DFT results

When KZnAuSe2 (Cmme) is calculated with GW (G0W0@r2SCAN), the calculated band gap is 2.38 eV.

When IrRu (Pm-3m, no. 221) is calculated with DFT (LDA), the N(E) within ~0.2 eV of EF is 2.214 states/eV per atom, the Fermi velocity averaged over the Fermi surface is 2.886 10⁵ m/s, the degree of spin polarisation around EF is 1.15 % and the highest spin moment of any atom is 0.068 μ_B.

When ZnSiSb2 (I-42d, no. 122) (under biaxial strain of +1% in the (100) plane) is calculated with optB88-vdW, the volume per atom is 28.6 Å³ per atom.

When Cu2GeS2Te (Imm2, no. 44) (ε_[010] = +1%, uniaxial) is calculated with hybrid DFT (HSE06), the calculated band gap is 1.11 eV.

When CaCuAg (Imma, no. 74) is calculated with DFT-PBEsol, the aggregate compressional wave velocity VP is 3.956 km/s, the vt (polycrystal) is 1.831 km/s and the Debye characteristic temperature from elastic data is 230.2 K.

When beta-vanadium(V) oxide (P2_1/m, no. 11) is calculated with LDA+U, the volume per atom is 10.7 Å³ per atom. As measured, V2O5 (Pmmn) has a volume of 12.80 Å³/atom (292 K, diffraction).

When La3YIn4S12 (Pm, no. 6) is calculated with DFT-PBEsol, the formation energy is -1.39 eV atom⁻¹.

When ordered Ga0.5Al0.5N (R-3m, no. 166) (strained +4.5% in shear between [0001] and [1-100]) is calculated with DD-r2SCANH, the calculated Eg^dir is 4.350 eV.

When ordered Si0.25Ge0.75S2 (I-42m, no. 121) is calculated with MACE-MPA-0+D3(BJ) (machine-learned potential), the shear modulus (VRH average) is 11.52 GPa, the isotropic Young's modulus in the Voigt–Reuss–Hill (VRH) scheme is 29.12 GPa, the highest Γ-point phonon frequency of the simulation cell is 516.6 cm-1, the alloy formation enthalpy from the P42/nmc parent compounds GeS2 and SiS2 is -4.073 meV/atom and the VRH Poisson's ratio is 0.264.

When Cd2MgSeTe2 (Imm2, no. 44) is calculated with DFT-PBEsol, the K0 is 43 GPa.

When chalcopyrite silver gallium telluride (under biaxial strain of +3% in the (110) plane) is calculated with rev-vdW-DF2 (remark: without LO-TO splitting), the highest phonon wavenumber at q = 0 (without LO–TO splitting) is 194 cm-1.

When L21 ScCu2In (+2% (001) biaxial strain, out-of-plane dimension fixed) is calculated with r2SCAN+D3(BJ)-ATM+SOC, the N(E) within ~0.2 eV of EF is 0.357 states/eV per atom, the Fermi velocity averaged over the Fermi surface is 6.156 10⁵ m/s, the energy difference ΔE with respect to the unstrained lattice is 9.255 meV/atom and the mean in-plane stress σ∥ (positive = tensile) is 4.436 GPa.

When BeZn2S3 (Imm2, no. 44) is calculated with TM (remark: doubtful: the cell isn't fully relaxed), the hole eff. mass (directional harmonic avg.) is 0.482 mₑ.

We ran SevenNet-l3i5 (machine-learned potential) on Ti5In (P-62m, no. 189) (under biaxial strain of +1% in the (0001) plane) and found that its energy difference ΔE with respect to the unstrained lattice is 1.220 meV/atom and its mean in-plane stress σ∥ (positive = tensile) is 1.106 GPa.

When wurtzite magnesium selenide (P6_3mc, no. 186) (under biaxial strain of -1.5% in the (10-10) plane) is calculated with DFT-PBEsol, the energy difference ΔE with respect to the unstrained lattice is 2.239 meV/atom and the mean in-plane stress σ∥ (positive = tensile) is -0.909 GPa.

We ran DFT (LDA) on ordered GaP0.25As0.5Sb0.25 (P-4m2, no. 115) and found that its calculated band gap is 0.37 eV.

We ran PET-OMAD-S (machine-learned potential) on ordered ZnSe0.6Te0.4 (C2/m, no. 12) and found that its volume per atom is 20.2 Å³ per atom.

When PbCO2Cl (C2/m, no. 12) (under biaxial strain of -1% in the (010) plane) is calculated with DFT (r2SCAN), the lattice parameter along the a axis is 5.871 Å, the b lattice parameter is 5.939 Å, the c lattice constant is 9.379 Å, the ρ is 5.850 g/cm^3, the average nearest-neighbor distance is 1.859 Å and the distance from lead to the closest atom in its first coordination shell is 2.508 Å. When PbCO2Cl (C2/m) is measured, a = 5.941, b = 5.871, c = 9.421 Å (powder X-ray diffraction, on the paper's own axes).

We ran MACE-MPA-0 (machine-learned potential) on Cd2AuZn3 (R-3m) and found that its formation energy is -0.09 eV atom⁻¹.

We ran DFT (r2SCAN) on Ta3Ru (Pm-3n) and found that its formation energy is -0.30 eV atom⁻¹.

We ran MACE-MPA-0 (machine-learned potential) on Zr4As3PTe2Se2 (P1) and found that its volume per atom is 21.8 Å³ per atom.

We ran DFT (r2SCAN) on Bi4O7 (P-1) and found that its lattice parameter along the a axis is 6.766 Å, its b lattice parameter is 7.005 Å, its c lattice constant is 7.817 Å, its ρ is 9.158 g/cm^3, its average nearest-neighbor distance is 2.131 Å and its distance from oxygen to the closest atom in its first coordination shell is 2.061 Å. In experiments on Bi4O7 (P-1), a = 6.725, b = 6.995, c = 7.796 Å (295 K, synchrotron and neutron powder diffraction, on the paper's own axes).

We ran DFT-PBEsol on Li2SiS3 (Cmc2_1, no. 36) and found that its volume per atom is 19.2 Å³ per atom.

When ordered Na0.5Li0.5MgI3 (Cm, no. 8) is calculated with PET-MAD-S 1.6 (machine-learned potential) (remark: without LO-TO splitting), the highest phonon wavenumber at q = 0 (without LO–TO splitting) is 290 cm-1.

When Ca2PtZn (Amm2, no. 38) is calculated with DFT-PBEsol, the lowest ω_opt(Γ) (< 0 if imaginary) is 90.06 cm-1, the electron-phonon coupling strength λ is 0.241 and the electron mean free path λ (300 K) is 10.68 nm.

When Ca3Sn2PbTe6 (C2/m, no. 12) is calculated with PET-OMAD-S (machine-learned potential), the lowest ω_opt(Γ) (< 0 if imaginary) is 19.91 cm-1.

We ran HISS on HfNb2O7 (Pa-3, no. 205) and found that its calculated Eg^dir is 6.114 eV.

When Sn3Pb3Si2 (P3m1, no. 156) (+1% (0001) biaxial strain, out-of-plane dimension fixed) is calculated with DFT (r2SCAN), the N(E) within ~0.2 eV of EF is 0.182 states/eV per atom, the energy difference ΔE with respect to the unstrained lattice is 1.809 meV/atom and the mean in-plane stress σ∥ (positive = tensile) is 0.908 GPa.

We ran SevenNet-0 (machine-learned potential) on ordered Hg0.2Zn0.8Te (I-4m2, no. 119) (pressurized to 4 GPa) and found that its volume per atom is 28.5 Å³ per atom.

When chalcopyrite CuGaTe2 (I-42d) is calculated with DFT (r2SCAN), the shear modulus (VRH average) is 28.01 GPa, the isotropic Young's modulus in the Voigt–Reuss–Hill (VRH) scheme is 71.85 GPa, the C11 is 78.95 GPa, the C12 is 42.63 GPa, the C13 is 43.31 GPa and the C33 is 79.54 GPa. Experimentally, it has a Young's modulus of 60.4 GPa (chalcopyrite, ultrasound).

When LaIrCuZn (R3m, no. 160) is calculated with DFT (r2SCAN), the volume per atom is 19.9 Å³ per atom.

We ran DFT-PBEsol on PtZn2Ga (P4/mmm) and found that its volume per atom is 14.6 Å³ per atom.